Simulation summary

Crystal  Space group  System  Functional  Remark  Result  experiment
ordered In0.5Sc0.25Al0.25N  #8  -  LDA  doubtful: it includes the strain energy of another functional's geometry  formation energy per atom -1.11 eV atom⁻¹  -
Ba4Mn3F14  #189  -  PBE+U  -  cell length a 7.198 Å; lattice constant c 7.720 Å  -
ordered InTe0.25Se0.25S0.5  #156  -  PBE+D3(BJ)  -  polycrystalline shear modulus in the Voigt-Reuss-Hill approximation 15.27 GPa; isotropic Young's modulus in the Voigt–Reuss–Hill (VRH) scheme 38.60 GPa; elastic constant C11 63.11 GPa; elastic constant C12 21.08 GPa; elastic constant C13 13.89 GPa  -
black As  -  external pressure of 0.5 GPa  PBE+D3(BJ)  -  density of states within about 0.2 eV of the Fermi energy 0.095 states/eV per atom  -
ordered AlSe0.5S0.5  #187  (0001) biaxial strain, ε = +3%  LDA  -  conduction-band effective mass 0.63 mₑ  -
β-Co  -  -  GGA-PBEsol  -  mean atomic volume 10.4 Å³/atom  volume 11.13 Å³/atom (291 K, diffraction)
InGaAs2  Cm  -1.2% uniaxial strain along [100]  MACE-MPA-0 (machine-learned potential)  -  E_strain 0.789 meV/atom; applied uniaxial stress (σ > 0 for tension) -0.776 GPa  -
ordered Ge0.25Si0.75O2  #149  -  r²SCAN  -  ΔE relative to the P3 configuration -0.850 meV/atom  -
Al3As2Sb  #156  under uniaxial strain of +0.75% in the [0001] direction  GW (G0W0 from PBE)  -  calculated electronic band gap 1.23 eV  -
Zr3Pt  #194  -  GGA-PBEsol  -  cell length a 5.993 Å; lattice constant c 5.035 Å; ρ 9.941 g cm⁻³; mean distance to the closest neighbouring atom 2.905 Å  -
Rb5PBr2  #123  -  PBE+D3  doubtful: it includes the strain energy of another functional's geometry  formation energy per atom -0.93 eV atom⁻¹  -
TiSi2C3  #156  -  MACE-MPA-0 (machine-learned potential)  -  mean atomic volume 11.4 Å³/atom  -
ordered AlP0.6As0.4  #119  -  GGA-PBEsol  doubtful  conduction-band effective mass 0.32 mₑ  -
CaZn2Sb2  #139  external pressure of 4 GPa  GGA-PBEsol  -  density of states within about 0.2 eV of the Fermi energy 0.328 states/eV per atom  -
inverse perovskite Ca3PbO  -  under uniaxial strain of +2% in the [110] direction  r²SCAN  doubtful: the gap is so narrow that the bands may be crossed or inverted  calculated smallest valence-to-conduction band gap at the same k-point 0.105 eV  -
InAlZnO4  R3m  -  GGA-PBEsol  -  conduction-band effective mass 0.25 mₑ  -
ordered CdS0.25Se0.5Te0.25  #156  (0001) biaxial strain, ε = -0.75%  r²SCAN  -  mean atomic volume 29.3 Å³/atom  -
β-GaTe  -  -  PET-OMat-S (machine-learned potential)  doubtful: it includes the strain energy of another functional's geometry  formation energy per atom -0.35 eV atom⁻¹  GaTe (C2/m): formation enthalpy -78 kJ/mol (298 K, calorimetry)
Sn5Ge4Pb  #160  -  SevenNet-l3i5 (machine-learned potential)  -  formation energy per atom 0.07 eV atom⁻¹  -
La2PbGeO6  #123  -  MACE-MPA-0 (machine-learned potential)  -  min. optical phonon freq. at Γ (imag. as negative) -275.1 cm⁻¹  -
ZrSi7C5Ge3  #6  -  PET-OMat-S (machine-learned potential)  -  polycrystalline shear modulus in the Voigt-Reuss-Hill approximation 80.74 GPa; isotropic Young's modulus in the Voigt–Reuss–Hill (VRH) scheme 199.3 GPa  -
RhCo  #227  -  GGA-PBEsol  -  density of states within about 0.4 eV of the Fermi energy 1.333 states/eV per atom; degree of spin polarisation around EF -29.47 %; highest spin magnetic moment among all atomic sites 1.835 μB  -
Ba3Fe2TeO9  #186  -  PBE+U  -  formation energy per atom -2.40 eV atom⁻¹  -
ZrWSe4  #7  -  PET-MAD-S 1.6 (machine-learned potential)  -  mean atomic volume 22.3 Å³/atom  -